Computed values

According to r²SCAN, the exchange of a solute Zr atom with a neighboring Cu vacancy in Cu [Fm-3m] (migration path of 2.53 Å, initial-to-final site vector (0, 0.5, 0.5) in crystal coordinates) (remark: not checked against measurements; may depend on the cell's size) has an energy barrier of 0.10 eV. According to r²SCAN, the 24 Zn atoms in amorphous InGaZnO4 with a low mass density of 4.75 g cm⁻³ (non-defective cell, melt-quench realization 8) (remark: such values missed their lab check; a learned potential made the glass) has a mean size of the quadrupole coupling C_Q of ⁶⁷Zn (over all) of 32.3 MHz, a mean size of the quadrupole coupling C_Q of ⁶⁷Zn (over the 5 bonded to 3 O) of 50.1 MHz and a mean size of the quadrupole coupling C_Q of ⁶⁷Zn (over the 17 bonded to 4 O) of 27.6 MHz. According to rev-vdW-DF2, B in place of one Si atom in the top plane of the Si-terminated C49-TiSi2(021) surface (axes a < c < b) (remark: this method missed its lab check on pure metals; the real surface would probably be partly covered by its own adatoms) has a substitution energy (B taken from gaseous BH3 minus 3/2 H2, Si returned to solid Si) of 0.05 eV and a segregation energy (from the like site 5.4 Å deep, negative if this site is favored) of 0.59 eV. At the r²SCAN level, rocksalt Al0.75Sc0.25N with O on 6.25% of the anion sites and compensating vacancies on 2.08% of the cation sites (σ = 0, single SQS configuration, Al35Sc12N45O3) (remark: not checked against measurements) shows a lattice constant a of 4.172 Å. According to r²SCAN, Rh1 Sc1 Si2 [Pnma] (cell setting with b < a < c) has a lattice constant a of 6.309 Å, a lattice constant b of 4.023 Å and a lattice constant c of 9.522 Å. As measured, it has a = 6.292, b = 4.025, c = 9.517 Å (diffraction, on the paper's own axes). According to transition-state theory on rev-vdW-DF2//r²SCAN+rVV10, the etch step *WF + *F → WF2(g) (the W is an adatom, and takes F from the terrace) on W(110) with 0.9 F per nm² on its terrace (1.13 nm² cell) (remark: not checked against measurements; the products lie above the transition state) has a log10 of the rate constant of crossing the barrier in s⁻¹ (25 °C) of 4.5, a log10 of the rate constant of crossing the barrier in s⁻¹ (250 °C) of 8.0 and a log10 of the rate constant of crossing the barrier in s⁻¹ (600 °C) of 9.9. According to ωB97M-V//r²SCAN+rVV10, the etch step (*Si)SiCl3 + HCl(g) → *SiH + SiCl4(g) (HCl breaking the last Si-Si back bond; once the site has reacted with 2 HCl) on Si(111) terminated with one H per outermost Si atom (lateral cell area of 1.15 nm²) (remark: not checked against measurements) has an adsorption energy before reaction (negative if bound) of -0.18 eV and a reaction energy (from the separated reactants to the separated products, at the best site found) of -1.21 eV. At the RPBE on rescaled rev-vdW-DF2 geometries level, subsurface interstitial P under the Si-terminated CoSi2(111) surface (2.0 P atoms/nm², most stable site 2.58 to 5.16 Å deep) (remark: the same calculation in rev-vdW-DF2 missed its lab check on pure metals; the thin clean slab is slightly more stable with its upper planes slid; metastable, as a structure with a displaced host atom lies over 1 eV lower) shows an absorption energy (P taken from gaseous PH3 minus 3/2 H2, negative if exothermic) of 2.88 eV and an energy relative to P on the surface of 3.11 eV. According to rev-vdW-DF2//r²SCAN+rVV10, atomic Cl adsorbed on α-cristobalite SiO2(101) with 4.9 F per nm² (0.61 adsorbates per nm²) (remark: not checked against measurements) has an adsorption energy (negative if bound) of -0.21 eV and an adsorption energy (against half a free Cl2 molecule) of 1.20 eV. According to CCSD(T)//ωB97X-D3(BJ), the vapor-phase elimination of atomic Cl from HfCl2Br to give HfClBr (remark: not checked against measurements) has a bond dissociation energy at 0 K of 5.10 eV. According to r²SCAN, the I2 stacking fault on (0001) in ZnO [P63mc] (in a short supercell) has an expansion normal to the fault of 0.025 Å. At the HSE06 level, Ni1 Sc2 [Fd-3m] (r2SCAN-optimized geometry) shows a product ρλ of resistivity and mean free path (constant mean free path) of 25.9 ×10⁻¹⁶ Ω m².